Computed values

At the GGA-PBE level, skutterudite LaOs4Sb12 shows a crystallographic density Dx of 9.360 g cm⁻³, a mean nearest-neighbour (NN) spacing of 2.704 Å, a cell length a of 9.427 Å and a mean bond length between the La site and its 12 nearest neighbours of 3.528 Å. Measurements on it find a = 9.309 Å (filled skutterudite, powder X-ray diffraction). According to GGA-PBEsol, CoMn [R-3m, #166] (+3.6% shear strain between [11-20] and [0001]) (remark: doubtful: the cells may be in different spin or electronic states, so their differences needn't come from the stated change) has a spin polarisation near the Fermi level of -2.61 %. At the PBEsol+D3 level, AlIn5N6 [P3m1, #156] (-1.5% biaxial strain in the (0001) plane) shows an energy relative to the unstrained structure of 4.948 meV/atom and a mean biaxial stress (tension positive) of -3.829 GPa. At the GGA-PBE level, Lu3InS4 [Pm-3m] shows a Voigt-Reuss-Hill Poisson ratio ν_VRH of 0.327, a polycrystalline longitudinal sound velocity of 4.027 km s⁻¹, a polycrystalline transverse sound velocity of 2.041 km s⁻¹ and a ΘD (elastic) of 247.3 K.